{"compound": "IrSnPb intermetallic", "space_group": "P4/nmm", "system": "1/1 SL", "method": "rSCAN", "reflectance at 589 nm [%]": 58.37, "n at 589 nm": 2.897, "extinction coefficient k at 589 nm": 3.556, "n at 193 nm": 1.319, "extinction coefficient k at 193 nm": 2.304}
{"compound": "β-Ti3Au", "method": "PET-OMAD-S (machine-learned potential)", "formation enthalpy [eV atom⁻¹]": -0.41}
{"compound": "chromium arsenide (Cr2As)", "space_group": "Fm-3m", "method": "MGGAC", "remark": "not the ground state", "total magnetic moment per atom [μB per atom]": 2.15}
{"compound": "YAgSi", "space_group": "P63/mmc", "method": "PBEsol", "calculated electronic band gap [eV]": 0.00}
{"compound": "KGdSeS", "space_group": "P2/m", "method": "PBEsol", "mass per unit volume [g cm⁻³]": 4.691, "average nearest-neighbor distance [Å]": 2.899, "a [Å]": 7.129, "lattice constant b [Å]": 4.117, "c [Å]": 7.787, "β angle of the conventional unit cell [°]": 107.8}
{"compound": "copper oxide (CuO)", "space_group": "P42/mmc", "measured": "CuO (C2/c): shear modulus 47 GPa (polycrystal, measured elastic data extrapolated to full density), Young's modulus 125 GPa (polycrystal, measured elastic data extrapolated to full density)", "method": "PBEsol", "density of states within about 0.4 eV of the Fermi energy [states/eV per atom]": 0.567, "Voigt–Reuss–Hill shear modulus [GPa]": 24.18, "modulus of elasticity (Hill average) [GPa]": 69.15, "elastic constant C11 [GPa]": 221.3, "elastic constant C12 [GPa]": 88.83, "elastic constant C13 [GPa]": 144.0}
{"compound": "PdPt2NiSiGe", "space_group": "P3m1", "system": "2/2 SL", "method": "PBEsol", "calculated electronic band gap [eV]": 0.00}
{"compound": "TaCo2Al", "space_group": "Fm-3m", "measured": "ordered moment 0.75 μB (for Co)", "method": "v2-sregTM", "density of states within about 0.4 eV of the Fermi energy [states/eV per atom]": 0.249, "degree of spin polarisation around EF [%]": 94.87, "maximum local spin moment [μ_B]": 1.077}